The neutral point defect Oᵢ in monoclinic AlInSc₅N₇ (Cm, no. 8) (vs. pure elements, 28 atoms/cell) was studied in MACE-MPA-0 (machine-learned potential), where its formation energy equals 0.43 eV.
A (0001)-oriented surface of trigonal SnO₂ (P3₂21, no. 154) (6.3 Å thick) was studied in DFT-PBEsol, where its ionization potential equals 7.79 eV. Experimentally, SnO2 (P42/mnm) has an ionisation energy of 7.9 eV (valence band maximum relative to vacuum).
The (100) surface of KCdSb (P4/nmm) (9.6 Å film) was studied in DFT-PBEsol, where its theoretical band gap equals 0.43 eV.
Si7Ge (Cm) was studied in DFT (r2SCAN), where its lattice constant a equals 14.37 Å, its lattice constant b equals 3.849 Å, its lattice constant c equals 6.661 Å and its β of the conventional cell equals 117.6 °.
Within DFT-PBE, the point defect Al_Co in delafossite CoPdO₂ (1/7 substitution) is found to have a substitution energy of -4.58 eV.
Within r2SCAN+rVV10, the (100) surface of SiO2 (I41/amd) (7.0 Å film) (remark: doubtful: it includes the strain energy of another functional's geometry) is found to have a surface energy of 1.61 J/m². In the lab, SiO2 (phase not stated) shows a mean surface energy of 0.3 J/m².
C substituting for N (site 1 of 2) in β-Si3N4 (P63/m) (6.25% C) was studied in DFT-PBE, where its lattice constant a equals 7.747 Å, its lattice constant c equals 2.929 Å, its mean distance from the doped site to its 3 nearest neighbours equals 1.827 Å and its change in volume per atom equals 1.423 %.
Within PET-OMAD-S (machine-learned potential), 2H-CuScO2 (P63/mmc) is found to have a volume of 12.5 Å³ per atom. When it is measured, the volume is 12.79 Å³/atom (300 K, diffraction).